DFT results

According to r²SCAN+rVV10, NbSi₃C₄ in R3m has a calculated band gap of 0.0 eV.

According to r²SCAN, CuAl5S8 in F-43m has a calculated largest energy gap near the Fermi level of 1.764 eV and a calculated E_gap (HOMO-LUMO) of 1.764 eV.

According to SevenNet-l3i5 (machine-learned potential), rock-salt HfN in Fm3̄m has an enthalpy of formation of -1.8 eV per atom. Experiment gives HfN (Fm-3m) a formation enthalpy of -369 kJ/mol (cubic, 298 K).

According to LDA (VWN), a 2D form of MoSSe in P3̄m1 (1 layer) has a calculated band gap of 1.7 eV. Measurements on MoSSe (P3m1) find an optical gap of 1.68 eV (film, 1 layer, photoluminescence).

According to PBE, zhangpeishanite (BaFCl) has an a of 4.443 Å, a cell parameter along the c axis of 7.346 Å, a density of 4.391 g cm⁻³, a mean NN distance of 2.871 Å and an average bond length from F to its 4 closest atoms of 2.683 Å. When it is measured, a = 4.416, c = 7.248 Å (diffraction) and the density is 4.51 g/cm³ (tetragonal, 291 K).

According to LDA, CdZn₅S₆ in P3m1 has an enthalpy of formation of -0.8 eV per atom.

According to PBE, the (0 1 0) facet of MgZn₂O₃ in Imm2 (19.6 Å film) has an electron affinity of 4.6 eV.

At the r²SCAN level, the (100) surface of CsAg3S2 in C2/m (14.6 Å film) shows an electron affinity of 3.2 eV.

At the PBE level, the (10-10) surface of BaTaS3 in P63/mmc (5.9 Å film) (remark: doubtful) shows a near-Fermi-level density of states (DOS, window half-width ≈ 0.2 eV) of 0.308 states/eV per atom.

According to PBE, a neutral native nitrogen interstitial in ScN in I4/mmm (under -3% of biaxial strain in the (001) plane, 32-atom cell) has a maximum displacement of a host atom from its unrelaxed position of 0.608 Å.

According to MACE-MPA-0+D3(BJ) (machine-learned potential), a 2D form of Sn₄S₅Se₃ in P3m1 (2 layers) has a cleavage energy Ecl of 0.4 J m-2.

According to HSE06@PBE, a sheet of 2H-WS2 in P63/mmc (3 layers) has an electron affinity of 3.7 eV. Measurements on WS2 (R3m) find an electron affinity of 3.62 eV (film, 1 layer, inverse photoemission with UPS).

At the HSE06@PBE level, Cs2BrCl in P4/mmm shows a calculated band gap of 6.0 eV.

According to RPBE, the (1 0 0) facet of HfSiTe in P4/nmm (9.1 Å film) has a work function φ of 4.0 eV.

At the HSE06@PBE level, the (112̄0) facet of MgCdSSe in P3m1 (6.3 Å film) shows a calculated band gap of 3.4 eV.

According to PBE, phosphorus-site selenium in Ga₃PAs₂ in P3m1 (1 in 4) (remark: doubtful) has a substitution energy E_sub of 0.3 eV.

According to PBEsol, the (1 1 1) facet of L12 Pd₃Fe (4.4 Å film) has a net spin moment of 1.0 μB/atom.

According to WC, the (10-10) surface of WC in P63/mmc (12.6 Å film) has a near-Fermi-level density of states (DOS, window half-width ≈ 0.2 eV) of 0.324 states/eV per atom.

At the r²SCAN+SOC level, the (1 0 0) facet of TaZrCu in I4mm (7.2 Å film) (remark: doubtful: it includes the strain energy of another functional's geometry) shows a surface energy γ of 2.2 J m-2.

According to r²SCAN, TiMoN₂ in P3m1 has an a of 2.870 Å and a cell parameter along the c axis of 11.07 Å.

According to AM05, B substituting for Si (site 2 of 3) in Ge2Si3 in C2/m (8.33% B) has a calculated E_gap (HOMO-LUMO) of 0.000 eV.

At the PBEsol level, the (1 0 1) facet of Sc₂BiO₄Br in P4/mmm (3.6 Å film) shows a surface energy γ of 0.6 J m-2.

According to GFN1-xTB (tight binding), silicon-site gallium (site 5 of 5) in SiC in Cm (1 in 15) (remark: doubtful: this method may have relaxed the cell to another structure than the given one) has a near-Fermi-level density of states (DOS, window half-width ≈ 0.4 eV) of 0.145 states/eV per atom.

According to PBEsol, Ge₈SnSi in Cm has an average bond length from Si to its 4 closest atoms of 2.417 Å and an average bond length from Sn to its 4 closest atoms of 2.610 Å.